{"compound": "trigonal NbW3SSe7", "space_group": "P3m1, trigonal", "system": "uniaxial strain ε = +1% along [1-100]", "method": "GFN1-xTB (tight binding)", "volume [Å³ per atom]": 18.4}
{"compound": "TiSiO4", "space_group": "P2", "system": "-1.6% uniaxial strain along [010]", "method": "GGA-PBEsol", "unit-cell edge length a [angstrom]": 5.817, "unit-cell edge length b [angstrom]": 5.245, "lattice constant c [angstrom]": 9.264, "volumetric mass density [g/cm³]": 2.466, "average nearest-neighbour interatomic distance [angstrom]": 1.677, "minimum distance from O to its nearest neighbors [angstrom]": 1.626}
{"compound": "PtCoNi6", "space_group": "P4/mmm", "method": "GGA-PBE", "electronic density of states near the Fermi level (within about 0.2 eV) [states/eV per atom]": 1.481, "spin polarization around the Fermi energy [%]": -72.76, "largest local magnetic moment (spin contribution) [μ_B]": 1.872}
{"compound": "rhombohedral AuAsO2", "space_group": "R-3m, rhombohedral", "method": "PET-OMat-S (machine-learned potential)", "minimum optical phonon frequency ω_min at the Γ point (imaginary modes negative) [cm^-1]": -133.9}
{"compound": "cubic zirconium scandium nitride (ZrSc3N4)", "space_group": "Pm-3m, cubic", "method": "PET-OMAD-S (machine-learned potential)", "formation energy per atom [eV atom⁻¹]": -2.11}
{"compound": "monoclinic hafnium titanium silicide (HfTi3Si4)", "space_group": "Pm, monoclinic", "method": "GGA-PBE", "remark": "doubtful: it includes the strain energy of another functional's geometry", "formation energy per atom [eV atom⁻¹]": -0.76}
{"compound": "tetragonal Mg4NSbCl2", "space_group": "I-4m2, tetragonal", "method": "GGA-PBEsol", "remark": "doubtful", "reciprocal of the direction-averaged inverse hole effective mass [m_e]": 0.510}
{"compound": "trigonal tantalum niobium tungsten carbide (TaNb2WC2)", "space_group": "P3m1, trigonal", "system": "P3m1 ordered phase, 30% dissimilar pairs", "method": "GGA-PBE", "formation energy per atom [eV atom⁻¹]": -0.48}
{"compound": "AlGa3O6", "space_group": "R3", "system": "-0.8% biaxial strain in the (10-10) plane", "method": "GFN1-xTB (tight binding)", "volume [Å³ per atom]": 10.2}
{"compound": "orthorhombic Al2AsPO8", "space_group": "P222, orthorhombic", "system": "biaxially strained by -0.8% in the (100) plane", "method": "optB88-vdW", "electron band mass [m_e]": 0.77}
{"compound": "monoclinic RbBSe3", "space_group": "P21/c, monoclinic", "method": "r²SCAN", "electron band mass [m_e]": 1.03}
{"compound": "SrAl2ZrO6", "space_group": "I-42m", "method": "SevenNet-0 (machine-learned potential)", "minimum optical phonon frequency ω_min at the Γ point (imaginary modes negative) [cm^-1]": -210.1}
{"compound": "tetragonal gallium telluride (Ga2Te5)", "space_group": "I4/m, tetragonal", "method": "PET-OMat-S+D3(BJ) (machine-learned potential)", "single-crystal elastic constant C44 [GPa]": 19.91, "Poisson's ratio (Hill)": 0.181, "vL (polycrystal) [km s⁻¹]": 2.882, "transverse acoustic velocity vT in polycrystalline form [km s⁻¹]": 1.798, "Debye temperature from elastic constants [K]": 189.2}
{"compound": "cubic Laves phase HfW2", "method": "GGA-PBE", "electronic density of states near the Fermi level (within about 0.2 eV) [states/eV per atom]": 0.439}
{"compound": "In2AlP3", "space_group": "I-4m2", "method": "GW (G₀W₀@PBE)", "calculated min. direct gap [eV]": 1.791}
{"compound": "trigonal ReSTe", "space_group": "P-3m1, trigonal", "method": "PBE+D3(BJ)", "formation energy per atom [eV atom⁻¹]": -0.11}
{"compound": "TlInS2-II", "space_group": "R-3m", "system": "+6.75% shear strain between [0001] and [11-20]", "method": "DFT-LDA", "remark": "without LO-TO splitting", "highest optical phonon frequency at Γ [cm^-1]": 280}
{"compound": "NbMo2ReS8", "space_group": "P-6m2", "system": "-0.75% biaxial strain in the (0001) plane", "method": "PBE+D3(BJ)", "electronic density of states near the Fermi level (within about 0.4 eV) [states/eV per atom]": 0.400, "spin polarization around the Fermi energy [%]": 8.63, "largest local magnetic moment (spin contribution) [μ_B]": 0.311, "energy relative to the unstrained structure [meV per atom]": 1.733, "average in-plane stress (tensile positive) [GPa]": -1.688}
{"compound": "monoclinic hafnium niobium oxide (HfNbO4)", "space_group": "P21/c, monoclinic", "method": "SevenNet-l3i5 (machine-learned potential)", "G_VRH [GPa]": 73.15, "Hill Young's modulus EH [GPa]": 197.2, "Poisson's ratio (Hill)": 0.348, "vL (polycrystal) [km s⁻¹]": 6.520, "transverse acoustic velocity vT in polycrystalline form [km s⁻¹]": 3.146, "Debye temperature from elastic constants [K]": 452.9}
{"compound": "Sn2GeSiO8", "space_group": "I-4", "system": "+0.75% biaxial strain in the (100) plane", "method": "rigid-ion Morse (force field)", "energy relative to the unstrained structure [meV per atom]": 0.088, "average in-plane stress (tensile positive) [GPa]": 0.656}
{"compound": "spinel CdIn2Se4", "method": "PET-OMat-S (machine-learned potential)", "G_VRH [GPa]": 14.24, "Hill Young's modulus EH [GPa]": 39.06, "single-crystal elastic constant C11 [GPa]": 60.48, "single-crystal elastic constant C12 [GPa]": 45.79, "single-crystal elastic constant C44 [GPa]": 22.13, "Poisson's ratio (Hill)": 0.372}
{"compound": "cubic Tl2TeCl6", "space_group": "Fm-3m, cubic", "system": "uniaxial strain ε = -1% along [001]", "method": "DFT-LDA", "volume [Å³ per atom]": 25.6, "measured": "unstrained Tl2TeCl6 (Fm-3m): volume = 28.68 Å³/atom (diffraction)"}
{"compound": "cubic MnAu2Al intermetallic", "space_group": "Fm-3m, cubic", "method": "GGA-PBE", "volume [Å³ per atom]": 16.3}
{"compound": "orthorhombic SnSiO4", "space_group": "Cmmm, orthorhombic", "system": "biaxially strained by -2% in the (001) plane", "method": "PBEsol+D3(BJ)", "electron band mass [m_e]": 0.28}
{"compound": "tetragonal Ga3PAs2", "space_group": "I-4m2, tetragonal", "method": "DFT-LDA", "Debye temperature from elastic constants [K]": 369.2}
{"compound": "2H-SiC", "space_group": "P63mc, hexagonal", "system": "at p = 5 GPa", "method": "HSE", "calculated min. direct gap [eV]": 5.128, "measured": "SiC (3C, F-43m) at ambient pressure: smallest direct gap = 6.0 eV (298 K)"}
{"compound": "Hf4S7Se", "space_group": "P3m1", "method": "PET-MAD-S 1.6+D3(BJ) (machine-learned potential)", "single-crystal elastic constant C44 [GPa]": 8.21, "Poisson's ratio (Hill)": 0.232}
{"compound": "orthorhombic tungsten ruthenium oxide (WRu3O8)", "space_group": "Pmmm, orthorhombic", "system": "biaxially strained by -0.5% in the (001) plane", "method": "PET-MAD-S 1.6 (machine-learned potential)", "energy relative to the unstrained structure [meV per atom]": 1.017, "average in-plane stress (tensile positive) [GPa]": -3.090}
{"compound": "trigonal SiSe2", "space_group": "P-3m1, trigonal", "method": "PBEsol+D3", "energy relative to the Ibam phase [meV per atom]": -1.49}
{"compound": "orthorhombic magnesium cobalt oxide (MgCo2O3)", "space_group": "Immm, orthorhombic", "method": "PBE+U", "volume [Å³ per atom]": 9.5}
{"compound": "cubic Cs4I3Br", "space_group": "Im-3m, cubic", "system": "at p = 1.5 GPa", "method": "GGA-PBE", "remark": "without LO-TO splitting", "highest optical phonon frequency at Γ [cm^-1]": 83}
{"compound": "YPbPTe", "space_group": "P4/mmm", "method": "GGA-PBE", "volumetric mass density [g/cm³]": 6.526, "average nearest-neighbour interatomic distance [angstrom]": 3.060, "unit-cell edge length a [angstrom]": 4.327, "lattice constant c [angstrom]": 6.180, "mean distance between the tellurium site and the 6 closest atoms [angstrom]": 3.070}